Calculated properties

Formula; Symmetry; System; Functional; Remark; Result; experiment
Li4RuIrO6; C2, #5; +0.8% isotropic strain within the (010) plane; GGA-PBE; -; magnetization M 0.2 Bohr magnetons per atom; -
WSe2; P63/mmc, #194; in the HfSe2 lattice; rVV10; -; "⟨dNN⟩ 2.670 Å; ⟨d⟩ from the W site to its 6 NNs 2.670 Å"; -
Mn2SiB; Pmn21, #31; in the Mn2GaB lattice; GGA-PBEsol; -; magnetization M 0.9 Bohr magnetons per atom; -
HfVPtSe6; P3m1, #156; +1% isotropic strain within the (11-20) plane; PBE+D3(BJ); -; V/N 22 Å³ per atom; -
ordered AlP0.25Sb0.75; Pmm2, #25; +2% (001) biaxial strain, out-of-plane dimension fixed; GGA-PBEsol; -; lowest Γ-point phonon frequency excluding acoustic modes (imaginary reported as negative) 61.52 cm^-1; -
HfTaNb4N6; Pm, #6; uniaxial strain ε = -2.4% along [010]; r²SCAN; -; "lattice parameter a 2.922 Å; lattice constant b 5.589 Å; c lattice constant 7.963 Å; crystallographic density Dx 10.59 g/cc; ⟨dNN⟩ 2.195 Å; min. Nb–1NN distance 2.180 Å"; -
C; -; ultrathin sheet, -1% in-plane uniaxial strain perpendicular to the shortest lattice vector; AIREBO (force field); -; "strain energy 2.264 meV/atom; uniaxial membrane stress (negative in compression) -2.902 N/m"; -
GePbCSn; Pmm2, #25; -; r²SCAN; doubtful: it relaxed to a cell whose proportions differ from the given one's by over 8%; "mean density of states in a window of roughly ±0.2 eV centred on EF 0.237 states/eV per atom; mean Fermi speed 6.787 10⁵ m/s"; -
ordered Ga0.5Al0.5N; P3m1, #156; +1.6% isotropic strain within the (0001) plane; GGA-PBEsol; without LO-TO splitting; highest-frequency Γ mode without LO–TO splitting 752 cm^-1; -
Ta3Ti2C5; C2/m, #12; -; WC; -; V/N 11 Å³ per atom; -
BaCaNb2O6; P4/mmm, #123; +1.5% isotropic strain within the (110) plane; revPBE; -; mean density of states in a window of roughly ±0.2 eV centred on EF 0.254 states/eV per atom; -
Co5Rh; Pmm2, #25; -; GGA-PBE; -; "crystallographic density Dx 9.513 g/cc; ⟨dNN⟩ 2.491 Å; lattice parameter a 2.573 Å; lattice constant b 12.28 Å; c lattice constant 4.394 Å; ⟨d⟩ from the Co site to its 12 NNs 2.535 Å"; -
Ta3NbCo8; R3m; spins alternating (11-20) planes; GGA-PBEsol; -; "mean density of states in a window of roughly ±0.4 eV centred on EF 1.432 states/eV per atom; largest on-site spin moment 0.000 Bohr magnetons; E − E(FM start) 1.15 meV per Co atom"; -
W2Ni; Fm-3m, #225; -; r²SCAN; -; "lattice parameter a 5.740 Å; crystallographic density Dx 14.97 g/cc; ⟨dNN⟩ 2.486 Å"; -
Al3AsSb2; P3m1; -; LDA; -; "C13 31.59 GPa; C33 121.7 GPa; C44 30.78 GPa; Voigt-Reuss-Hill Poisson ratio ν_VRH 0.260; Vickers hardness predicted by an empirical model 5.252 GPa; longitudinal sound velocity vl (polycrystalline) 5.051 km/s"; -
Zn3SSe2; I-4m2; -3% uniaxial strain along [001]; PBE0@PBE; -; calculated minimum direct band gap 3.301 eV; -
Bi3Sb5; R3m, #160; -1.5% isotropic strain within the (0001) plane; GGA-PBEsol; -; V/N 31 Å³ per atom; -
CoPt2Ni; I-4m2, #119; -; SevenNet-l3i5 (machine-learned potential); -; heat of formation -0.1 eV/atom; -
LiSbS2; C2/c; -; GGA-PBEsol; -; "crystallographic density Dx 4.065 g/cc; ⟨dNN⟩ 2.622 Å; lattice parameter a 7.591 Å; lattice constant b 7.597 Å; c lattice constant 6.648 Å; ∠(a, c) of the conventional cell 124.7 degrees"; a = 8.021, b = 7.924, c = 6.699 Å (293 K, powder X-ray diffraction, on the paper's own axes)
Ni2MoWSi8; C222; -; PW91; -; mean density of states in a window of roughly ±0.4 eV centred on EF 0.664 states/eV per atom; -
ordered In0.5Al0.5N; P3m1, #156; -; GGA-PBEsol; -; V/N 13 Å³ per atom; -
ordered Ge0.25Si0.75O2; C2, #5; -2.25% isotropic strain within the (001) plane; HSE06@PBE; -; calculated minimum direct band gap 6.635 eV; -
BaCaHfTiO6; F-43m, #216; -; MACE-MPA-0+D3(BJ) (machine-learned potential); -; heat of formation -3.4 eV/atom; -
Ni3In2Bi2; C2/m; -; r²SCAN; -; V/N 20 Å³ per atom; -